DFT results

SevenNet-0+D3(BJ) (machine-learned potential) run on (110) B1 CsF surface, 8.4-Å-thick slab finished: surface energy = 0.37 J/m2
MACE-MPA-0 (machine-learned potential) run on VReB4 (#187) finished: formation energy from the elements = -0.38 eV atom⁻¹
PET-OMAD-S (machine-learned potential) run on β-Sn (I41/amd), (101) surface, 17.0 Å film finished: surface energy = 0.46 J/m2; vs experiment: Sn (I41/amd): mean surface energy 0.68 J/m² (polycrystal)
DFT (PBE) run on (0001) Nb2Mn surface (#164), 5.7-Å-thick slab (remark: doubtful) finished: work function = 3.41 eV
DFT (PBE) run on L12 Fe3Pt (#221) finished: V/N = 13.1 A^3/atom; vs experiment: volume 12.97 Å³/atom (diffraction)
DFT-LDA run on Mn2BiSbSe4I2 (Cm) finished: V/N = 25.6 A^3/atom
DFT (PBE) run on Mg2Ge, thin film exposing the (111) face, approximately 11 Å thick, with Be on the outermost Mg sites finished: IP = 4.87 eV
DFT (PBEsol) run on FeNi6In (#123) finished: formation energy from the elements = -0.08 eV atom⁻¹
DFT (PBEsol) run on Hf5Ga3 (#193) finished: electronic density of states near the Fermi level (within about 0.4 eV) = 0.716 states/eV per atom
DFT (PBEsol) run on Si4C3Ge (#38), As_Ge, site fraction 1/4 finished: lattice parameter a = 3.136 Å, lattice parameter b = 6.672 Å, cell length c = 9.461 Å, average nearest-neighbor distance at the 4-coordinate dopant site = 2.266 Å, volume change per atom = -1.140 %
rev-vdW-DF2 run on MgPb3O4 (#107), two-dimensional crystal, 1L nanosheet (remark: doubtful) finished: E_vac − E_CBM = 2.10 eV
PET-MAD-S 1.6 (machine-learned potential) run on (10-10) Pt2Al3 surface (#164), 7.3-Å-thick slab finished: surface energy = 2.04 J/m2